Computed values

At the PBE level, intermetallic Gd2Pt17 [R-3m] shows a largest site-resolved magnetic moment of 6.92 Bohr magnetons, a magnetic polarization J of 0.47 T, an abs((N_↑ − N_↓)/(N_↑ + N_↓)) at EF of 0.0 % and an energy of the lowest non-ferromagnetic order relative to the ferromagnetic state of 0.0 meV per magnetic atom.
At the r2SCAN+rVV10 level, CsLaAuSb [R3m] shows a theoretical density of 6.05 g/cm³ and an E_coh per atom of 3.60 eV/atom.
According to r²SCAN, B2O3 (boron oxide) [Pbcn] has a clamped-ion permittivity ε∞ computed with the r2SCAN functional of 2.89.
According to PBE, Tl2Hg3Te4 (thallium mercury telluride) [C2/c] has a cell volume per atom of 36 Å³/atom. Measurements on it find a volume of 31.42 Å³/atom (293 K, diffraction).
According to r2SCAN+rVV10, TiPoI8 [C2] has a magnetization M of 0.0 Bohr magnetons per atom.
At the HSE06 level, BaAl2S4 (barium thioaluminate) [Fdd2] shows a calculated min. direct gap of 4.27 eV. Measurements on BaAl2S4 (cubic, Pa-3) find a band gap of 4.1 eV.
At the r²SCAN level, intermetallic GdNi2Al3 [P6/mmm] shows a theoretical density of 6.21 g/cm³, a decomposition energy (negative if stable) of 23 meV per atom, an E_coh per atom of 4.65 eV/atom and an electronic density of states at the Fermi level N(EF) of 0.49 per eV per atom.
At the r²SCAN level, TaSn2 [Fddd] shows a shear modulus G of 53 GPa and a Young modulus of 137 GPa.
According to DD-r2SCANH with spin-orbit coupling, GeSe2 (germanium diselenide) [Fdd2] has a calculated energy gap of 2.9 eV. Experiment gives GeSe2 (amorphous) an optical gap of 2.1 eV (298 K).
At the r2SCAN+rVV10 level, NiMnSe3 (nickel manganese selenide) [P-3m1] shows a formation energy from the elements of -0.5 eV/atom.
At the PBE level, COTi2 [R-3m] shows a bulk modulus K of 223 GPa.
At the HSE06+D3 level, β-copper(I) tetraiodomercurate(II) shows a calculated min. direct gap of 1.86 eV, a theoretical density of 6.39 g/cm³ and a decomposition energy (negative if stable) of -2 meV per atom. When it is measured, the density is 6.116 g/cm³ (tetragonal (red)). When Cu2HgI4 (I-42m) is measured, the band gap is 1.96 eV (film, optical measurement).